## Ti$_2$Cl$_3$I$_3$ [Pm]
PBE+D3(BJ) results
unit cell dimension a: 6.330 Å
b-axis length: 5.939 Å
unit cell dimension c: 6.970 Å
mass per unit volume: 4.117 g/cc
average nearest-neighbor distance ⟨d$_{NN}$⟩: 2.541 Å
β angle of the conventional unit cell: 116.2 deg

## inverse spinel magnesium gallate [Imma], Ti$_{Ga}$ (6-fold site), 1 in 8
DFT-PBEsol results
unit cell dimension a: 5.868 Å
b-axis length: 5.924 Å
unit cell dimension c: 8.292 Å
average distance from the dopant site to its 6 nearest neighbors: 2.018 Å
relative change in mean atomic volume: 1.274 %

## Mg3ZnO4 [C2/m], Cu substituting for Zn, 1 in 4
DFT-r2SCAN results
unit cell dimension a: 9.899 Å
b-axis length: 2.993 Å
unit cell dimension c: 5.140 Å
average distance from the dopant site to its 6 nearest neighbors: 2.132 Å
relative change in mean atomic volume: -0.159 %

## MnP-type palladium monosilicide [Pnma]
DFT-PBEsol results
unit cell dimension a: 5.550 Å
b-axis length: 3.450 Å
unit cell dimension c: 6.082 Å
mass per unit volume: 7.672 g/cc
average nearest-neighbor distance ⟨d$_{NN}$⟩: 2.431 Å
shortest interatomic distance: 2.431 Å
measured: a = 5.65, b = 3.4, c = 6.15 Å (powder, X-ray diffraction, on the paper's own axes), density 7.693 g/cm³ (MnP type, X-ray density)

## YInN$_2$ [P4/mmm]
DFT-PBEsol results
unit cell dimension a: 3.367 Å
unit cell dimension c: 4.762 Å
mass per unit volume: 7.129 g/cc
average nearest-neighbor distance ⟨d$_{NN}$⟩: 2.381 Å
shortest interatomic distance: 2.381 Å

## TaMoCo6 [P4/mmm]
DFT-PBE results
unit cell dimension a: 3.611 Å
unit cell dimension c: 7.218 Å

## 4H-silicon carbide, P$_{Si}$ (site 1 of 2), under +1% of biaxial strain in the (0001) plane, 1 in 16
DFT-PBEsol results
unit cell dimension a: 3.110 Å
unit cell dimension c: 10.03 Å
average distance from the dopant site to its 4 nearest neighbors: 1.846 Å
relative change in mean atomic volume: -0.508 %

## ZnTeO4 [Pnma]
DFT-PBE results
unit cell dimension a: 9.749 Å
b-axis length: 6.797 Å
unit cell dimension c: 5.103 Å
mass per unit volume: 5.048 g/cc
average nearest-neighbor distance ⟨d$_{NN}$⟩: 1.884 Å
shortest interatomic distance: 1.848 Å

## D022 niobium trialuminide, Zn$_{Al}$ (site 2 of 2), 1 in 27
DFT-r2SCAN results
unit cell dimension a: 3.822 Å
unit cell dimension c: 8.595 Å
average distance from the dopant site to its 12 nearest neighbors: 2.804 Å
relative change in mean atomic volume: -0.092 %

## inverse spinel magnesium orthotitanate [Imma], Ag$_{Mg}$ (4-fold site), 1 in 8
DFT-PBE results
unit cell dimension a: 6.032 Å
b-axis length: 6.025 Å
unit cell dimension c: 8.694 Å
average distance from the dopant site to its 4 nearest neighbors: 2.157 Å
relative change in mean atomic volume: 2.710 %

## nitratine (NaNO3) [R-3c], F substituting for O, 8.33% F
DFT-r2SCAN results
unit cell dimension a: 5.104 Å
unit cell dimension c: 16.41 Å
average distance from the impurity site to its closest neighbour: 2.095 Å
relative change in mean atomic volume: 2.350 %

## SnSiO4 [P21]
DFT-PBEsol results
unit cell dimension a: 5.258 Å
b-axis length: 8.876 Å
unit cell dimension c: 5.300 Å

## tantalum pentoxide (Ta$_2$O$_5$) [Cmmm], N$_{O}$ (site 3 of 3), 5% N
DFT-PBE results
unit cell dimension a: 3.865 Å
b-axis length: 13.22 Å
unit cell dimension c: 3.897 Å
average distance from the dopant site to its 2 nearest neighbors: 1.950 Å
relative change in mean atomic volume: 0.561 %

## Pb$_2$Sn$_4$S$_3$Se$_3$ [Pm]
DFT-PBEsol results
unit cell dimension a: 7.229 Å
b-axis length: 4.173 Å
unit cell dimension c: 10.21 Å

## SiNb$_2$N$_3$ [P-3m1]
DFT-PBE results
unit cell dimension a: 2.857 Å
unit cell dimension c: 8.329 Å
mass per unit volume: 7.216 g/cc
average nearest-neighbor distance ⟨d$_{NN}$⟩: 2.062 Å
shortest interatomic distance: 1.939 Å

## CdZnO2 [Cm], Mn substituting for Zn, under +3% of biaxial strain in the (10-10) plane (on the ordered crystal's own axes), 25% Mn
DFT-PBE results
unit cell dimension a: 5.731 Å
b-axis length: 3.520 Å
unit cell dimension c: 6.119 Å
average distance from the dopant site to its 4 nearest neighbors: 2.050 Å
relative change in mean atomic volume: 0.384 %

## Ge$_5$Si [P3m1], As$_{Si}$ (site 2 of 2), 1 in 6
DFT-r2SCAN results
unit cell dimension a: 3.982 Å
unit cell dimension c: 19.66 Å
average distance from the dopant site to its 4 nearest neighbors: 2.522 Å
relative change in mean atomic volume: 0.968 %

## HfTiN2 [P4/mmm], C substituting for N (next to 4 Hf and 2 Ti), under +2% of biaxial strain in the (001) plane, 1 in 16
DFT-PBEsol results
unit cell dimension a: 3.158 Å
unit cell dimension c: 4.348 Å
average distance from the dopant site to its 6 nearest neighbors: 2.196 Å
relative change in mean atomic volume: 0.230 %

## GaAl$_2$Sb$_2$As [Cm], Sn$_{Al}$, 1 in 10
DFT-r2SCAN results
unit cell dimension a: 7.395 Å
b-axis length: 12.80 Å
unit cell dimension c: 4.314 Å
average distance from the dopant site to its 4 nearest neighbors: 2.781 Å
relative change in mean atomic volume: 2.289 %

## Mo$_4$Ge$_5$Si$_3$ [Pm], As$_{Ge}$ (site 1 of 5), 20% As
DFT-PBEsol results
unit cell dimension a: 6.288 Å
b-axis length: 3.371 Å
unit cell dimension c: 8.487 Å
average distance from the dopant site to its 10 nearest neighbors: 2.771 Å
relative change in mean atomic volume: 0.386 %

## ReRu [P-3m1]
DFT-PBE results
unit cell dimension a: 2.749 Å
unit cell dimension c: 8.777 Å
mass per unit volume: 16.61 g/cc
average nearest-neighbor distance ⟨d$_{NN}$⟩: 2.669 Å
shortest interatomic distance: 2.669 Å

## barium iron niobate (Ba$_2$FeNbO$_6$) [P4/mmm], La$_{Ba}$, 25% La
DFT-PBEsol results
remark: not the ground state
unit cell dimension a: 3.991 Å
unit cell dimension c: 8.202 Å
average distance from the dopant site to its 12 nearest neighbors: 2.828 Å
relative change in mean atomic volume: -0.799 %

## scheelite-type SrMoO4 [I41/a]
DFT-PBE results
unit cell dimension a: 5.464 Å
unit cell dimension c: 12.19 Å
mass per unit volume: 4.519 g/cc
average nearest-neighbor distance ⟨d$_{NN}$⟩: 1.924 Å
shortest interatomic distance: 1.785 Å
measured: a = 5.403, c = 12.041 Å (powder XRD), density 4.662 g/cm³ (scheelite)

## tantalum nitride (TaN) [P-3m1], C$_{N}$, under -1.5% of biaxial strain in the (0001) plane, 1 in 18
DFT-PBEsol results
unit cell dimension a: 2.849 Å
unit cell dimension c: 5.897 Å
average distance from the dopant site to its 6 nearest neighbors: 2.208 Å
relative change in mean atomic volume: -0.018 %

## Rb$_4$HCl$_3$ [P4/mmm], F$_{Cl}$ (site 1 of 2), 1 in 12
DFT-PBEsol results
unit cell dimension a: 4.534 Å
unit cell dimension c: 12.70 Å
average distance from the dopant site to its 6 nearest neighbors: 3.007 Å
relative change in mean atomic volume: -2.792 %

## Sb4SeTe5 [P1]
DFT-PBE results
unit cell dimension a: 4.287 Å
b-axis length: 7.425 Å
unit cell dimension c: 10.80 Å

## Cs3CuO [P63/mmc]
DFT-PBEsol results
unit cell dimension a: 7.819 Å
unit cell dimension c: 7.044 Å
mass per unit volume: 4.258 g/cc
average nearest-neighbor distance ⟨d$_{NN}$⟩: 3.007 Å
mean interatomic distance between oxygen and its 6 nearest neighbouring atoms: 2.781 Å

## rock salt lanthanum monosulfide [Fm-3m]
DFT-PBEsol results
unit cell dimension a: 5.803 Å
mass per unit volume: 5.810 g/cc
average nearest-neighbor distance ⟨d$_{NN}$⟩: 2.902 Å
shortest interatomic distance: 2.902 Å
measured: a = 5.84 Å (rock-salt), density 5.61 g/cm³ (cubic, 298 K)

## TiSiC2 [R3m]
DFT-PBEsol results
unit cell dimension a: 3.169 Å
unit cell dimension c: 15.99 Å

## Sc$_5$Al$_3$N$_8$ [P-6m2]
DFT-r2SCAN results
unit cell dimension a: 3.597 Å
unit cell dimension c: 17.41 Å

## LiAgTa2O6 [R3], Sb substituting for Ta (site 1 of 2), 1 in 8
DFT-PBEsol results
unit cell dimension a: 5.345 Å
unit cell dimension c: 13.81 Å
average distance from the dopant site to its 6 nearest neighbors: 1.997 Å
relative change in mean atomic volume: -0.194 %

## tungsten diselenide (WSe$_2$), vanadium on the tungsten site in a sheet, 1 in 12
DFT (LDA) results
unit cell dimension a: 3.251 Å
geometric thickness (center to center of the outermost atoms): 3.349 Å
average distance from the dopant site to its 6 nearest neighbors: 2.456 Å
per-atom area change ΔA/A$_0$: -0.173 %